First-principles data

Formula  Symmetry  Theory  Effective mass of electrons [m_0]  measured
cubic antiperovskite Ca3PN  -  r²SCAN  0.40  -
Cd(BF4)F  C2/c, monoclinic  r²SCAN  0.68  -
CuAu-ordered InGaP2  P-4m2  r²SCAN  0.12  InGaP2 (alloy, F-43m): electron mass 0.092 m_e (film, optically detected cyclotron resonance)
C14H14ClNO4  P-1  r2SCAN+rVV10  4.00  -